2H-AgInO2 in P63/mmc | hybrid DFT (HSE06) | theoretical bandgap energy 1.65 eV [measured: AgInO2 (3-layer polytype, R-3m): band gap 2.05 eV (powder, diffuse reflectance)]
ZnCuCa in Pmma | DFT (r2SCAN) | free-carrier plasma frequency 6.29 eV | RMS Fermi velocity 7.94 ×10⁵ m/s | product of electrical resistivity ρ and carrier mean free path λ 10.4 ×10⁻¹⁶ Ω m² | plasma frequency along the direction where it is lowest 5.71 eV | Drude plasma energy (maximum over directions) 6.92 eV | product of resistivity and electron mean free path along the most favourable axis 8.48 ×10⁻¹⁶ Ω m²
Re2KO4F7 in P2/c | r²SCAN+rVV10 | electric field gradient Vzz at K 0.39 ×10²¹ V/m² | EFG asymmetry parameter η at the K site 0.33 | modulus of the potassium nuclear quadrupole coupling e²Qq/h 0.568 MHz | highest nuclear quadrupole resonance frequency of potassium 0.289 MHz | electric field gradient Vzz at Re -33.4 ×10²¹ V/m² | EFG asymmetry parameter η at the Re site 0.25
Cs3CuCd2F9 in C2/m | r²SCAN+U | mean net atomic charge of Cs from Bader analysis 0.92 e | mean net atomic charge of Cu from Bader analysis 1.44 e | mean net atomic charge of Cd from Bader analysis 1.49 e | mean net atomic charge of F from Bader analysis -0.80 e
SnTaZr in P4/nmm | DFT (r2SCAN) | electric field gradient Vzz at Zr -5.48 ×10²¹ V/m² | EFG asymmetry parameter η at the Zr site 0.00 | modulus of the zirconium nuclear quadrupole coupling e²Qq/h 23.3 MHz | highest nuclear quadrupole resonance frequency of zirconium 7.00 MHz | electric field gradient Vzz at Ta 8.72 ×10²¹ V/m² | EFG asymmetry parameter η at the Ta site 0.00
BiSnHf in P4/nmm, 119Sn Mössbauer parameters | r²SCAN+rVV10 | isomer shift (IS) at the Sn site relative to CaSnO3 or SnO2 1.85 mm/s | Sn quadrupole splitting 1.66 mm/s | electric field gradient Vzz at Sn -20.0 ×10²¹ V/m² | EFG asymmetry parameter η at the Sn site 0.00
Sn2CoY in P-1 | DFT (r2SCAN) | DOS at the Fermi level 0.30 per eV per atom
UI2Cl in Cmcm | r²SCAN+rVV10 | mean net atomic charge of U from Bader analysis 1.92 e | mean net atomic charge of I from Bader analysis -0.60 e | mean net atomic charge of Cl from Bader analysis -0.71 e
Cs2MoCl6 (cesium hexachloromolybdate(IV)) in Fm-3m | r²SCAN+U+rVV10 | elastic stiffness constant C11 19.1 GPa | elastic stiffness constant C12 14.6 GPa | elastic stiffness constant C44 11.0 GPa
SnCuP in P-6m2, 119Sn Mössbauer parameters | DFT (r2SCAN) | isomer shift (IS) at the Sn site relative to CaSnO3 or SnO2 3.47 mm/s | Sn quadrupole splitting -0.39 mm/s | electric field gradient Vzz at Sn 4.68 ×10²¹ V/m² | EFG asymmetry parameter η at the Sn site 0.00
La5CdSi2 in I4/mcm | DFT (r2SCAN) | La 5d partial density of states at the Fermi level per eV per La atom 1.05 | La 4f partial density of states at the Fermi level per eV per La atom 0.090 | Cd 4d partial density of states at the Fermi level per eV per Cd atom 0.016 | Si 3p partial density of states at the Fermi level per eV per Si atom 0.25
Ag3Al5 in C2/m | DFT (r2SCAN) | bare conduction-electron plasma energy Ep 7.24 eV | unscreened plasma energy (minimum over polarisation directions) 6.39 eV | energy of the lowest-lying plasmon 13.71 eV | plasmonic quality factor −ε1/ε2 at 633 nm 1.1 | αs (opaque sample) 19 % | daylight transmittance of a 10 nm film 16 %
Al6WHf in P4/mmm | DFT (r2SCAN) | ⟨V_Bader⟩(Hf) 16.7 Å3 | ⟨V_Bader⟩(W) 32.5 Å3 | ⟨V_Bader⟩(Al) 12.9 Å3
BiZnIr in I4/mmm | DFT (r2SCAN) | ρλ along the worst axis 18.5 ×10⁻¹⁶ Ω m²
ZnPd6Sb2 in P-62m | DFT (r2SCAN) | ε2^inter(0.5 eV) 70 | ε2^inter(0.75 eV) 30 | ε2^inter(1 eV) 29 | ε2^inter(1.25 eV) 22 | ε2^inter(1.5 eV) 22 | ε2^inter(2 eV) 21
TiNpBaO6 in P-31c | r²SCAN+U | ⟨V_Bader⟩(Ba) 26.1 Å3 | ⟨V_Bader⟩(Np) 14.3 Å3 | ⟨V_Bader⟩(Ti) 7.0 Å3 | ⟨V_Bader⟩(O) 16.3 Å3
BiSc4PSe2 in P2/m | DFT (r2SCAN) | 3d-projected electron count per Sc site in the occupied bands 1.9 | DOS-weighted average of E − EF over occupied Sc 3d states -2.95 eV | 6s-projected electron count per Bi site in the occupied bands 1.6 | DOS-weighted average of E − EF over occupied Bi 6s states -11.57 eV | 6p-projected electron count per Bi site in the occupied bands 3.9 | DOS-weighted average of E − EF over occupied Bi 6p states -2.88 eV
Ru4MgSc5 in P4/mmm | DFT (r2SCAN) | ⟨V_Bader⟩(Sc) 11.1 Å3 | ⟨V_Bader⟩(Mg) 22.9 Å3 | ⟨V_Bader⟩(Ru) 25.0 Å3
Cu4HfSi2 in P4_2/mnm | DFT (r2SCAN) | 5d-projected electron count per Hf site in the occupied bands 3.3 | DOS-weighted average of E − EF over occupied Hf 5d states -2.75 eV | 3d-projected electron count per Cu site in the occupied bands 9.7 | DOS-weighted average of E − EF over occupied Cu 3d states -3.87 eV | 3p-projected electron count per Si site in the occupied bands 3.4 | DOS-weighted average of E − EF over occupied Si 3p states -4.07 eV
V5CrGa2 in I4/mmm | DFT (r2SCAN) | ρλ along the worst axis 70.8 ×10⁻¹⁶ Ω m²
Sr2MgP2 in Cmc21 | r²SCAN+rVV10 | ⟨V_Bader⟩(Sr) 20.5 Å3 | ⟨V_Bader⟩(Mg) 6.9 Å3 | ⟨V_Bader⟩(P) 42.7 Å3
Rb2TiF6 (rubidium hexafluorotitanate) in P6_3mc | r²SCAN shifted to the HSE06 gap | static index of refraction (electronic only) 1.51 | high-frequency dielectric constant 2.27 | index of refraction at 589 nm 1.52 | zero-frequency electronic birefringence Δn(0) 0.009 | Δn(589 nm) 0.009 | reciprocal dispersive power 61
CuZrHf4 in P4/mmm | DFT (r2SCAN) | ε2^inter(3 eV) 13 | ε2^inter(5 eV) 7.9
V3AcO9 in C222_1 | DFT (r2SCAN) | E_form -2.84 eV atom⁻¹
PtTl3K3O8 in R-3m | DFT (r2SCAN) | electron DOS effective mass 0.56 m0 | conduction band effective density of states Nc at 300 K 1.1e+19 cm⁻³ | E_CB2 − E_CB1 1.67 eV | mh 2.1 m0 | valence-band density-of-states effective mass 3.6 m0 | Nv at 300 K 1.7e+20 cm⁻³
Zn4Ta2O9 in Pbcn | r²SCAN shifted to the HSE06 gap | static index of refraction (electronic only) 2.04 | high-frequency dielectric constant 4.16 | index of refraction at 589 nm 2.08 | zero-frequency electronic birefringence Δn(0) 0.058 | Δn(589 nm) 0.063 | reciprocal dispersive power 38
SnRb2O2S in Cmcm | r²SCAN shifted to the HSE06 gap | E_onset (direct absorption, α = 1/μm) 3.73 eV | theoretical excess of the optical onset over the energy gap 0.29 eV | E_onset (direct absorption, α = 10/μm) 4.67 eV | α at 589 nm (direct transitions only) 0.00 per μm | ideal solar cell efficiency for a 0.5 μm thick absorber with direct absorption only 0.8 %
Ce2CsSe6 in Immm | r²SCAN+rVV10 | Ce 5d partial density of states at the Fermi level per eV per Ce atom 0.037 | Ce 4f partial density of states at the Fermi level per eV per Ce atom 2.48 | Se 4p partial density of states at the Fermi level per eV per Se atom 0.017
L12 PtFe3 in Pm-3m | DFT (r2SCAN) | unsigned on-site spin magnetic moment (Fe, w/ SOC) 3.11 Bohr magnetons | unsigned on-site spin magnetic moment (Pt, w/ SOC) 0.38 Bohr magnetons | spin contribution to the total magnetic moment with SOC 9.37 μB per formula unit
HfCuFrSe3 in P2_1/m | r²SCAN+rVV10 | 3d-projected electron count per Cu site in the occupied bands 9.7 | centre of gravity of the occupied Cu 3d states with respect to the top of the valence band -2.39 eV | 5d-projected electron count per Hf site in the occupied bands 2.7 | 4p-projected electron count per Se site in the occupied bands 4.8 | centre of gravity of the occupied Se 4p states with respect to the top of the valence band -3.28 eV
BaAu2GaGe in P4/nmm | DFT (r2SCAN) | shear modulus G 29.5 GPa | elastic modulus (E) 77.9 GPa | Poisson's ratio ν 0.32 | mass per unit volume 9.86 g/cm^3 | bulk modulus of elasticity 72.6 GPa | universal anisotropy factor AU 0.59
AuAgPd4 in Cmmm | hybrid DFT (HSE06) | theoretical bandgap energy 0.00 eV